We ran r2SCAN on Pd4AgGa in Cmmm and found that its bulk modulus B is 162 GPa.
When MnMo3B4 in Pmm2 is calculated with r2SCAN, the bulk modulus B is 290 GPa.
When NbTa5 in Cmmm is calculated with r2SCAN, the bulk modulus B is 198 GPa.
When AlZnRh4Fe2 in P4/mmm is calculated with r2SCAN, the bulk modulus B is 216 GPa.
When MgHfPd4Zn2 in P4/mmm is calculated with r2SCAN, the bulk modulus B is 145 GPa.
When BiSn2Sr2 in P4/mbm is calculated with r2SCAN+rVV10, the bulk modulus B is 41 GPa.
When InZnIr2Co2Hf2 in P-4m2 is calculated with r2SCAN, the bulk modulus B is 183 GPa.
When Sn4Zn3MgSr2 in P-4m2 is calculated with r2SCAN, the bulk modulus B is 51 GPa.
We ran r2SCAN on RhNi2 in Cmcm and found that its bulk modulus B is 228 GPa.
We ran r2SCAN+U on corundum-type Nb2Co4O9 and found that its bulk modulus B is 174 GPa. As measured, it has a bulk modulus of 158.2 GPa (equation-of-state fit to high-pressure cell volumes).
When Ca3Fe2Se6O18 in R-3c is calculated with r2SCAN+U, the bulk modulus B is 58 GPa.
When RuPuB4 in Pbam is calculated with r2SCAN, the bulk modulus B is 229 GPa.
We ran r2SCAN+U on CrFeO4F in C2/c and found that its bulk modulus B is 44 GPa.
We ran r2SCAN on GaRhCoZr in F-43m and found that its bulk modulus B is 175 GPa.
When Zn3Pt2La in P6/mmm is calculated with r2SCAN, the bulk modulus B is 123 GPa.
We ran r2SCAN on Ga2CuZr in Cmcm and found that its bulk modulus B is 125 GPa.
We ran r2SCAN+U+rVV10 on Mn4SiO7TeCl2 in P21/m and found that its bulk modulus B is 68 GPa.
When Ti2HfS in Cmcm is calculated with r2SCAN, the bulk modulus B is 150 GPa.
We ran r2SCAN on InPdF6 in P-1 and found that its bulk modulus B is 34 GPa.
When TaFeTe3 in P21/m is calculated with r2SCAN+rVV10, the bulk modulus B is 29 GPa.
When Ag2Y6Ge in P-62m is calculated with r2SCAN, the bulk modulus B is 59 GPa.
We ran r2SCAN on silver selenite in P21/c and found that its bulk modulus B is 46 GPa.
When Al10Ru2Yb in Cmcm is calculated with r2SCAN, the bulk modulus B is 119 GPa.
We ran r2SCAN on ThP2O7 in Pa-3 and found that its bulk modulus B is 114 GPa.